Computed values

Within PET-OMat-S (machine-learned potential), Ag6GeCrS8 [No. 6] (remark: without LO-TO splitting) is found to have a top zone-centre optical mode of 457 cm⁻¹. NbSrO3 [No. 221] (at a pressure of 20 GPa) was studied in r2SCAN (remark: without LO-TO splitting), where its top zone-centre optical mode equals 745 cm⁻¹. fluorite-type PtSn2 [Fm-3m] (on the lattice of PtIn2) was studied in PBEsol (remark: without LO-TO splitting), where its top zone-centre optical mode equals 156 cm⁻¹. SiGe [No. 40] (+4.5% shear, axes [001] and [010]) was studied in PBE (remark: without LO-TO splitting), where its top zone-centre optical mode equals 465 cm⁻¹. As measured, Si0.5Ge0.5 (diamond-type random alloy, Fd-3m) has a highest zone-centre phonon of 490 cm⁻¹ (film, 300 K, Raman scattering). Within GFN1-xTB (tight binding), GeSi3 [C2/m] (at 1 GPa) (remark: without LO-TO splitting) is found to have a top zone-centre optical mode of 452 cm⁻¹. As measured, Si0.75Ge0.25 (diamond-type random alloy, Fd-3m) has a highest zone-centre phonon of 502 cm⁻¹ (film, 300 K, Raman scattering). Pt4LuP2 [No. 136] was studied in SevenNet-l3i5 (machine-learned potential) (remark: without LO-TO splitting), where its top zone-centre optical mode equals 370 cm⁻¹. Within PBE, Sc2PtLi [Fm-3m] (remark: without LO-TO splitting) is found to have a top zone-centre optical mode of 373 cm⁻¹. Within MACE-MPA-0 (machine-learned potential), BiAgCa2O4 [No. 26] (remark: without LO-TO splitting) is found to have a top zone-centre optical mode of 496 cm⁻¹. Within PBE, wurtzite boron nitride (-1% (10-10) biaxial strain) (remark: without LO-TO splitting) is found to have a top zone-centre optical mode of 1127 cm⁻¹. Experimentally, unstrained BN (hexagonal layered (h-BN), P63/mmc) has a highest zone-centre phonon of 1365 cm⁻¹ (powder, Raman spectroscopy). AuSb2 (gold diantimonide) [No. 225] was studied in r2SCAN (remark: without LO-TO splitting), where its top zone-centre optical mode equals 95 cm⁻¹. SnSi3C4 [No. 156] (biaxially strained by +3% in the (0001) plane, cell otherwise fixed) was studied in PBEsol (remark: without LO-TO splitting), where its top zone-centre optical mode equals 854 cm⁻¹. A 2D sheet of C (carbon) (biaxial strain ε_∥ = +3.2%) was studied in PET-OMat-S (machine-learned potential) (remark: without LO-TO splitting), where its top zone-centre optical mode equals 1370 cm⁻¹. AlCuNi [No. 156] was studied in MACE-MPA-0 (machine-learned potential) (remark: without LO-TO splitting), where its top zone-centre optical mode equals 310 cm⁻¹. TlZnAg6 [No. 123] was studied in PET-OMAD-S (machine-learned potential) (remark: without LO-TO splitting), where its top zone-centre optical mode equals 169 cm⁻¹. Al2CS [No. 160] (-2% (0001) biaxial strain) was studied in PBE (remark: without LO-TO splitting), where its top zone-centre optical mode equals 723 cm⁻¹. RuIrGeSi [P4mm] (-1% biaxial strain in the (001) plane) was studied in PBEsol (remark: without LO-TO splitting), where its top zone-centre optical mode equals 400 cm⁻¹. Cs2RbBiF6 [Fm-3m] was studied in PET-OMAD-S (machine-learned potential) (remark: without LO-TO splitting), where its top zone-centre optical mode equals 455 cm⁻¹. MgSnN2 (magnesium tin nitride) [No. 156] (in the MgGeN2 lattice) was studied in r2SCAN (remark: without LO-TO splitting), where its top zone-centre optical mode equals 784 cm⁻¹. W7Ru [P-4m2] was studied in GFN1-xTB (tight binding) (remark: without LO-TO splitting), where its top zone-centre optical mode equals 377 cm⁻¹. Within PET-OMat-S (machine-learned potential), TaGdP2Cl2 [No. 166] (remark: without LO-TO splitting) is found to have a top zone-centre optical mode of 361 cm⁻¹. Within PBEsol, Nb2CuRu [No. 123] (remark: without LO-TO splitting) is found to have a top zone-centre optical mode of 216 cm⁻¹. L12 TaIr3 [Pm-3m] was studied in PBE (remark: without LO-TO splitting), where its top zone-centre optical mode equals 170 cm⁻¹. Cs2TiCl6 (cesium titanium(IV) chloride) [No. 225] (at a pressure of 6 GPa) was studied in PW91 (remark: without LO-TO splitting), where its top zone-centre optical mode equals 329 cm⁻¹. Within MEAM (force field), alpha-yttrium (+0.75% uniaxial strain parallel to [11-20]) (remark: without LO-TO splitting) is found to have a top zone-centre optical mode of 138 cm⁻¹. Within PBE, Nb2Hg2O7 pyrochlore (+1% (001) biaxial strain) (remark: without LO-TO splitting) is found to have a top zone-centre optical mode of 853 cm⁻¹. cubic lanthanum aluminum oxide (+3.38% shear, axes [001] and [110]) was studied in PBE (remark: without LO-TO splitting), where its top zone-centre optical mode equals 651 cm⁻¹. Within PBEsol, GaIn3Sb4 [No. 160] (remark: without LO-TO splitting) is found to have a top zone-centre optical mode of 203 cm⁻¹. Within MACE-MPA-0 (machine-learned potential), Al3ScO6 [No. 164] (remark: without LO-TO splitting) is found to have a top zone-centre optical mode of 731 cm⁻¹. Within PBEsol, LiGa [Fd-3m] (remark: without LO-TO splitting) is found to have a top zone-centre optical mode of 369 cm⁻¹. cubic indium(III) arsenide [No. 216] (-1.5% (001) biaxial strain) was studied in PBEsol+D3 (remark: without LO-TO splitting), where its top zone-centre optical mode equals 224 cm⁻¹. Experimentally, unstrained InAs (F-43m) has a highest zone-centre phonon of 221.8 cm⁻¹ (polycrystal, 295 K, micro-Raman). Within r2SCAN, corundum-type rhodium sesquioxide (remark: without LO-TO splitting) is found to have a top zone-centre optical mode of 627 cm⁻¹. BiSbTe3 [No. 9] was studied in PET-MAD-S 1.6 (machine-learned potential) (remark: without LO-TO splitting), where its top zone-centre optical mode equals 164 cm⁻¹. Experimentally, BiSbTe3 (alloy, R-3m) has a highest zone-centre phonon of 155.5 cm⁻¹ (Raman).